| compound | space group | case | functional | remark | maximum zone-center phonon frequency (no LO-TO splitting) [cm-1] | lab value |
|---|---|---|---|---|---|---|
| CaF2-type cobalt disilicide | - | biaxially strained by -2.25% in the (110) plane | PET-MAD-S 1.6 (machine-learned potential) | without LO-TO splitting | 356 | - |
| CdSiN2 | R3m | +1% biaxial strain in the (0001) plane | DFT-PBEsol | without LO-TO splitting | 1053 | - |
| γ-Ge3N4 | Fd-3m | - | DFT-PBEsol | without LO-TO splitting | 825 | highest zone-centre phonon = 854 cm⁻¹ (polycrystal, Raman) |
| In3SbP2 | No. 119 | -1.5% equibiaxial strain in (110), other strain components zero | PET-OMat-S (machine-learned potential) | without LO-TO splitting | 293 | In3SbP2 (alloy, F-43m): highest zone-centre phonon = 295 cm⁻¹ (film, room-temperature Raman scattering) |
| hexagonal diamond Si | P63/mmc | -1% biaxial strain in the (10-10) plane | LAK | without LO-TO splitting | 529 | unstrained Si (4-layer polytype, P63/mmc): highest zone-centre phonon = 516 cm⁻¹ (powder, Raman at room temperature) |
| Ti2AgIn | No. 99 | - | PET-OMat-S (machine-learned potential) | without LO-TO splitting | 272 | - |
| Pb2SnHfO6 | No. 99 | - | SevenNet-l3i5 (machine-learned potential) | without LO-TO splitting | 733 | - |
| AlBAs2 | No. 160 | uniaxially strained by +3% along [0001] | PW91 | without LO-TO splitting | 587 | - |
| ordered CaMg0.5Zn1.5O3 | No. 146 | - | SevenNet-l3i5 (machine-learned potential) | without LO-TO splitting | 569 | - |
| β-silicon nitride | - | under uniaxial strain of +3.6% in the [1-100] direction, other dimensions fixed | DFT-PBE | without LO-TO splitting | 987 | unstrained Si3N4 (P63/m): highest zone-centre phonon = 1047 cm⁻¹ (Raman) |
| rock-salt lanthanum arsenide | No. 225 | - | MACE-MPA-0 (machine-learned potential) | without LO-TO splitting | 121 | - |
| Zn5Hg2SeTe6 | No. 44 | - | PET-MAD-S 1.6+D3(BJ) (machine-learned potential) | without LO-TO splitting | 210 | - |
| Ba2TiSnO6 | No. 225 | - | PET-OMat-S (machine-learned potential) | without LO-TO splitting | 709 | - |
| w-BN | P63mc | - | DFT-PBEsol | without LO-TO splitting | 1116 | BN (hexagonal, AA' stacking, P63/mmc): highest zone-centre phonon = 1366 cm⁻¹ (Raman spectroscopy) |
| CrVO4-type PVO4 | - | - | DFT-PBE | not the ground state; without LO-TO splitting | 1019 | - |
| Zr3GeSi2N8 | Pm | - | PET-OMAD-S (machine-learned potential) | without LO-TO splitting | 927 | - |